{"formula": "CdSc₂S₄", "sg": "No. 111", "xc": "GGA-PBEsol", "remark": "without LO-TO splitting", "highest-frequency Γ mode without LO–TO splitting [1/cm]": 349}
{"formula": "half-Heusler ZrPdSn", "case": "+2% biaxial (111) strain at constant perpendicular cell length", "xc": "GGA-PBEsol", "remark": "without LO-TO splitting", "highest-frequency Γ mode without LO–TO splitting [1/cm]": 190}
{"formula": "cubic BAs", "case": "uniaxially strained by -0.8% along [110]", "xc": "GFN1-xTB (tight binding)", "remark": "without LO-TO splitting", "highest-frequency Γ mode without LO–TO splitting [1/cm]": 712, "observed": "unstrained BAs (zinc blende, F-43m): highest zone-centre phonon = 698 cm⁻¹ (single crystal, 294 K, Raman spectroscopy)"}
{"formula": "Cs2CdSnBr6", "sg": "Fm-3m", "xc": "WC", "remark": "without LO-TO splitting", "highest-frequency Γ mode without LO–TO splitting [1/cm]": 170}